Relaxed structures from a DFT study of Fe on Ga's site in Ga2O3 (C2/m); octahedral Ga site

They can include metastable forms, forms that only their symmetry keeps from distorting, and reference structures, such as a clean host or a free molecule. Many lattices were held, and may come from another functional.

A supercell with the defect (1 Fe, 35 Ga and 54 O atoms, charge +1, net moment 2 μB), relaxed in r2SCAN:
90
Lattice="0 9.1397 0 7.5287 4.5699 -5.651 -10.8849 0 -5.6579" pbc="T T T"
O -3.636 6.084 -9.937
O -3.646 9.139 -9.934
O -3.636 12.194 -9.937
Ga -2.646 4.569 -9.609
Ga -2.654 7.615 -9.642
Ga -2.654 10.662 -9.642
O -5.915 4.57 -9.113
O 0.259 6.013 -9.143
O -5.917 7.618 -9.104
O 0.2 9.14 -9.101
O -5.915 10.662 -9.104
O 0.256 12.266 -9.142
O -2.166 7.605 -7.865
O -2.166 10.672 -7.865
O -2.174 4.57 -7.842
Ga -5.452 4.57 -7.337
Ga 0.676 6.075 -7.314
Ga -5.439 7.626 -7.332
Ga 0.676 9.14 -7.318
Ga -5.437 10.653 -7.332
Ga 0.676 12.205 -7.314
O 1.665 7.605 -7.062
O 1.665 10.675 -7.062
O -4.462 3.044 -7.028
O 1.685 4.57 -7.031
O -4.462 6.096 -7.028
O -4.439 9.139 -7.027
Ga -8.675 1.538 -6.72
Ga -2.548 3.044 -6.687
Ga -8.671 4.569 -6.715
Ga 3.599 4.569 -6.696
Ga -2.548 6.094 -6.687
Ga -8.676 7.601 -6.719
Ga 3.587 7.612 -6.703
Ga -2.525 9.139 -6.709
Ga 3.586 10.666 -6.703
O -6.774 1.476 -5.979
O -0.657 3.043 -6.006
O -6.787 4.569 -6.017
O 5.489 4.569 -6.015
O -0.656 6.093 -6.005
O 5.488 7.613 -6.013
O -6.774 7.662 -5.977
O -0.652 9.139 -6.002
O 5.488 10.666 -6.013
O -8.832 3.029 -5.3
O -2.715 4.569 -5.288
O -8.832 6.11 -5.3
O 3.431 6.095 -5.306
O -2.724 7.625 -5.294
O 3.423 9.139 -5.301
O -2.725 10.651 -5.293
O 3.431 12.182 -5.306
O -8.76 9.138 -5.235
Fe -6.946 9.139 -4.657
Ga -6.955 3.057 -4.618
Ga -0.817 4.569 -4.592
Ga -6.954 6.084 -4.617
Ga 5.327 6.093 -4.613
Ga -0.815 7.617 -4.597
Ga 5.32 9.14 -4.617
Ga -0.815 10.66 -4.597
Ga 5.327 12.186 -4.613
O -5.06 3.049 -4.281
O 1.1 4.568 -4.266
O -5.059 6.089 -4.281
O 1.101 7.614 -4.269
O -5.126 9.139 -4.315
O 1.101 10.661 -4.269
Ga -4.064 1.532 -3.996
Ga 2.1 3.045 -3.99
Ga -4.052 4.569 -3.983
Ga 2.1 6.092 -3.989
Ga -4.064 7.607 -3.997
Ga 2.096 9.138 -3.978
O -1.171 3.042 -3.439
O -1.171 6.096 -3.439
O -1.169 9.139 -3.44
O -3.601 1.512 -2.226
O 2.593 3.043 -2.208
O -3.592 4.569 -2.206
O 2.593 6.095 -2.208
O -3.601 7.626 -2.226
O 2.564 9.139 -2.186
Ga -0.695 3.045 -1.663
Ga -0.695 6.094 -1.663
Ga -0.699 9.139 -1.666
O 0.307 1.518 -1.361
O 0.309 4.57 -1.375
O 0.307 7.621 -1.361

A supercell with the defect (1 Fe, 63 Ga and 96 O atoms, charge +1, net moment 2 μB), relaxed in r2SCAN:
160
Lattice="0 -12.1863 0 10.8849 0 5.6579 -2.7817 -6.0931 11.3065" pbc="T T T"
O -0.279 -10.673 1.367
O -0.292 -7.618 1.372
O -0.292 -4.568 1.372
O -0.279 -1.513 1.367
Ga 0.709 -12.186 1.7
Ga 0.699 -9.139 1.669
Ga 0.701 -6.093 1.669
Ga 0.699 -3.047 1.669
O 3.618 -10.743 2.163
O 3.563 -7.628 2.209
O 3.564 -4.558 2.209
O 3.617 -1.443 2.163
O 1.191 -9.148 3.441
O 1.175 -6.093 3.447
O 1.191 -3.037 3.441
O 1.193 -12.186 3.461
Ga 4.038 -10.682 3.989
Ga 4.038 -7.617 3.989
Ga 4.038 -4.568 3.989
Ga 4.037 -1.505 3.989
O 5.027 -9.153 4.245
O 5.027 -3.032 4.245
O 5.047 -12.186 4.268
O 5.034 -6.093 4.273
Ga 0.81 -13.711 4.618
Ga 6.955 -12.186 4.617
Ga 0.81 -10.661 4.618
Ga 6.946 -9.143 4.606
Ga 0.817 -7.617 4.605
Ga 6.95 -6.093 4.607
Ga 0.817 -4.568 4.605
Ga 6.947 -3.042 4.606
O 2.707 -13.707 5.294
O 8.844 -12.186 5.295
O 2.707 -10.665 5.293
O 8.843 -9.148 5.294
O 2.706 -7.617 5.303
O 8.844 -6.093 5.298
O 2.706 -4.569 5.303
O 8.843 -3.038 5.294
O 0.647 -12.186 6.013
O 6.784 -10.662 6.005
O 0.651 -9.141 6.008
O 6.782 -7.62 6.007
O 0.649 -6.093 6.014
O 6.782 -4.566 6.007
O 0.651 -3.045 6.008
O 6.784 -1.524 6.006
Ga 2.54 -12.187 6.703
Ga 8.681 -10.664 6.701
Ga 2.542 -9.138 6.702
Ga 8.676 -7.617 6.701
Ga 2.539 -6.094 6.7
Ga 8.676 -4.57 6.701
Ga 2.542 -3.05 6.703
Ga 8.681 -1.523 6.701
O -1.685 -13.713 7.036
O 4.454 -12.186 7.026
O -1.685 -10.66 7.036
O 4.453 -9.138 7.027
O -1.68 -7.616 7.047
O 4.449 -6.093 7.042
O -1.681 -4.571 7.047
O 4.453 -3.048 7.027
Ga -0.683 -15.232 7.32
Ga 5.448 -13.71 7.322
Ga -0.692 -12.186 7.32
Ga 5.448 -10.663 7.322
Ga -0.683 -9.14 7.32
Ga 5.45 -7.616 7.324
Ga -0.682 -6.093 7.329
Ga 5.45 -4.571 7.324
O 2.186 -13.712 7.859
O 8.325 -12.186 7.86
O 2.186 -10.662 7.859
O 8.329 -9.143 7.861
O 2.175 -7.614 7.869
O 8.322 -6.093 7.864
O 2.175 -4.573 7.869
O 8.329 -3.044 7.861
O -0.195 -15.233 9.102
O 5.912 -13.711 9.102
O -0.211 -12.186 9.097
O 5.912 -10.661 9.102
O -0.196 -9.138 9.102
O 5.914 -7.619 9.105
O -0.223 -6.093 9.124
O 5.914 -4.567 9.104
Ga 2.654 -13.709 9.635
Ga 8.785 -12.186 9.642
Ga 2.653 -10.664 9.635
Ga 8.787 -9.139 9.643
Ga 2.665 -7.608 9.636
Ga 8.798 -6.093 9.642
Ga 2.665 -4.579 9.636
Ga 8.787 -3.047 9.643
O 3.639 -15.237 9.943
O 9.787 -13.709 9.928
O 3.647 -12.187 9.934
O 9.787 -10.663 9.928
O 3.639 -9.136 9.943
O 9.791 -7.62 9.933
O 3.656 -6.093 9.949
O 9.791 -4.566 9.933
Ga -0.576 -16.738 10.247
Ga -0.577 -7.633 10.247
Ga 5.56 -15.231 10.263
Ga -0.573 -13.703 10.255
Ga 5.561 -12.186 10.263
Ga -0.573 -10.669 10.255
Ga 5.56 -9.141 10.264
Ga 5.575 -6.093 10.26
O 1.327 -16.802 10.987
O 7.449 -15.24 10.958
O 1.315 -13.718 10.95
O 7.451 -12.186 10.956
O 1.315 -10.654 10.95
O 7.449 -9.133 10.958
O 1.327 -7.57 10.988
O 7.457 -6.093 10.956
O -0.732 -15.254 11.666
O 5.391 -13.713 11.668
O -0.739 -12.186 11.664
O 5.391 -10.659 11.668
O -0.732 -9.118 11.666
O 5.381 -7.603 11.673
O -0.657 -6.093 11.729
O 5.381 -4.583 11.673
Ga 1.15 -15.22 12.342
Ga 1.151 -9.152 12.343
Fe 1.158 -6.093 12.306
Ga 7.285 -13.712 12.362
Ga 1.143 -12.186 12.361
Ga 7.285 -10.662 12.362
Ga 7.29 -7.616 12.361
Ga 7.29 -4.572 12.361
O 3.048 -15.231 12.685
O 3.051 -12.186 12.688
O 3.048 -9.141 12.685
O 2.979 -6.093 12.653
Ga 4.043 -16.747 12.969
Ga 4.055 -13.706 12.977
Ga 4.054 -10.666 12.977
Ga 4.043 -7.625 12.969
O 6.931 -15.238 13.522
O 6.931 -12.187 13.521
O 6.932 -9.135 13.522
O 6.936 -6.094 13.52
O 4.506 -16.769 14.74
O 4.506 -7.603 14.74
O 4.518 -13.714 14.754
O 4.518 -10.658 14.754
Ga 7.404 -15.235 15.298
Ga 7.405 -12.186 15.299
Ga 7.404 -9.137 15.298
Ga 7.401 -6.093 15.295
O 8.406 -16.761 15.602
O 8.405 -13.712 15.587
O 8.405 -10.66 15.587
O 8.406 -7.611 15.602

A supercell with the defect (1 Fe, 35 Ga and 54 O atoms, charge +1, net moment 2 μB), relaxed in HSE06:
90
Lattice="0 9.1259 0 7.529 4.563 -5.6313 -10.8985 0 -5.6559" pbc="T T T"
O -3.644 6.075 -9.924
O -3.654 9.126 -9.922
O -3.644 12.176 -9.924
Ga -2.666 4.563 -9.589
Ga -2.671 7.604 -9.627
Ga -2.671 10.647 -9.627
O -5.906 4.564 -9.094
O 0.263 6 -9.121
O -5.909 7.607 -9.085
O 0.207 9.126 -9.076
O -5.908 10.646 -9.085
O 0.261 12.253 -9.121
O -2.198 7.595 -7.853
O -2.199 10.656 -7.853
O -2.208 4.564 -7.827
Ga -5.455 4.564 -7.321
Ga 0.678 6.065 -7.295
Ga -5.439 7.616 -7.318
Ga 0.676 9.127 -7.297
Ga -5.439 10.637 -7.318
Ga 0.679 12.188 -7.295
O -4.476 3.04 -7.011
O 1.676 4.564 -7.006
O -4.477 6.088 -7.01
O 1.655 7.594 -7.042
O -4.451 9.126 -7.013
O 1.655 10.659 -7.042
Ga -8.692 1.539 -6.72
Ga -2.558 3.04 -6.676
Ga -8.685 4.563 -6.714
Ga 3.595 4.563 -6.684
Ga -2.558 6.087 -6.675
Ga -8.693 7.587 -6.72
Ga 3.581 7.601 -6.688
Ga -2.535 9.126 -6.699
Ga 3.581 10.651 -6.688
O -6.787 1.465 -5.978
O -0.666 3.04 -6.005
O -6.802 4.563 -6.02
O 5.485 4.563 -6.007
O -0.665 6.085 -6.004
O 5.485 7.602 -6.004
O -6.787 7.661 -5.977
O -0.663 9.126 -5.998
O 5.486 10.65 -6.004
O -8.84 3.023 -5.289
O -2.721 4.563 -5.268
O -8.84 6.103 -5.289
O 3.431 6.087 -5.283
O -2.732 7.613 -5.274
O 3.422 9.126 -5.277
O -2.733 10.637 -5.274
O 3.431 12.164 -5.283
O -8.765 9.125 -5.217
Fe -6.958 9.126 -4.659
Ga -6.966 3.052 -4.61
Ga -0.822 4.563 -4.581
Ga -6.966 6.074 -4.61
Ga 5.328 6.085 -4.595
Ga -0.82 7.606 -4.584
Ga 5.322 9.126 -4.599
Ga -0.82 10.645 -4.584
Ga 5.328 12.169 -4.595
O -5.07 3.046 -4.281
O 1.099 4.562 -4.26
O -5.07 6.08 -4.28
O 1.1 7.604 -4.263
O -5.137 9.126 -4.312
O 1.1 10.646 -4.264
Ga -4.083 1.531 -3.996
Ga 2.089 3.041 -3.986
Ga -4.069 4.563 -3.982
Ga 2.089 6.084 -3.986
Ga -4.083 7.596 -3.996
Ga 2.085 9.125 -3.972
O -1.154 3.039 -3.429
O -1.154 6.087 -3.429
O -1.153 9.126 -3.43
O -3.627 1.512 -2.229
O 2.574 3.039 -2.207
O -3.619 4.563 -2.209
O 2.574 6.086 -2.207
O -3.627 7.615 -2.23
O 2.541 9.126 -2.182
Ga -0.69 3.042 -1.656
Ga -0.69 6.085 -1.656
Ga -0.693 9.126 -1.659
O 0.304 1.517 -1.354
O 0.306 4.563 -1.369
O 0.304 7.609 -1.354

A supercell with the defect (1 Fe, 35 Ga and 54 O atoms, charge +1, net moment 2 μB), relaxed in PBEsol:
90
Lattice="0 9.148 0 7.5225 4.574 -5.6366 -10.8866 0 -5.6577" pbc="T T T"
O -3.644 6.09 -9.924
O -3.654 9.148 -9.92
O -3.643 12.206 -9.924
Ga -2.656 4.574 -9.598
Ga -2.667 7.623 -9.628
Ga -2.666 10.673 -9.628
O -5.931 4.576 -9.103
O 0.256 6.01 -9.134
O -5.931 7.627 -9.093
O 0.184 9.149 -9.088
O -5.929 10.673 -9.092
O 0.253 12.287 -9.133
O -2.163 7.612 -7.857
O -2.163 10.683 -7.856
O -2.174 4.575 -7.834
Ga -5.453 4.575 -7.331
Ga 0.672 6.079 -7.304
Ga -5.443 7.636 -7.323
Ga 0.672 9.149 -7.309
Ga -5.442 10.662 -7.323
Ga 0.672 12.218 -7.304
O 1.655 7.612 -7.054
O 1.656 10.686 -7.055
O -4.469 3.047 -7.022
O 1.679 4.575 -7.02
O -4.47 6.104 -7.022
O -4.443 9.148 -7.021
Ga -8.679 1.537 -6.717
Ga -2.554 3.048 -6.683
Ga -8.675 4.573 -6.715
Ga 3.593 4.573 -6.688
Ga -2.554 6.1 -6.682
Ga -8.68 7.61 -6.716
Ga 3.578 7.619 -6.694
Ga -2.528 9.148 -6.705
Ga 3.579 10.676 -6.694
O -6.777 1.472 -5.967
O -0.662 3.048 -5.998
O -6.79 4.574 -6.013
O 5.483 4.574 -6.002
O -0.661 6.099 -5.996
O 5.482 7.62 -5.999
O -6.777 7.676 -5.965
O -0.657 9.148 -5.993
O 5.482 10.676 -5.999
O -8.837 3.032 -5.298
O -2.72 4.574 -5.284
O -8.836 6.117 -5.298
O 3.424 6.103 -5.296
O -2.728 7.633 -5.289
O 3.415 9.149 -5.291
O -2.73 10.662 -5.289
O 3.424 12.194 -5.296
O -8.762 9.148 -5.237
Fe -6.948 9.148 -4.656
Ga -6.958 3.059 -4.615
Ga -0.821 4.574 -4.582
Ga -6.957 6.09 -4.614
Ga 5.32 6.1 -4.598
Ga -0.82 7.625 -4.587
Ga 5.313 9.149 -4.602
Ga -0.82 10.671 -4.587
Ga 5.32 12.198 -4.598
O -5.061 3.052 -4.278
O 1.098 4.573 -4.255
O -5.061 6.094 -4.278
O 1.097 7.622 -4.261
O -5.128 9.147 -4.318
O 1.097 10.672 -4.262
Ga -4.072 1.533 -3.994
Ga 2.093 3.048 -3.98
Ga -4.058 4.573 -3.979
Ga 2.093 6.099 -3.979
Ga -4.071 7.614 -3.995
Ga 2.087 9.147 -3.97
O -1.182 3.047 -3.434
O -1.181 6.102 -3.434
O -1.18 9.149 -3.436
O -3.597 1.514 -2.227
O 2.598 3.044 -2.202
O -3.588 4.573 -2.206
O 2.598 6.102 -2.202
O -3.597 7.633 -2.228
O 2.569 9.147 -2.182
Ga -0.693 3.049 -1.661
Ga -0.693 6.1 -1.661
Ga -0.698 9.149 -1.666
O 0.304 1.521 -1.361
O 0.306 4.575 -1.373
O 0.304 7.629 -1.361
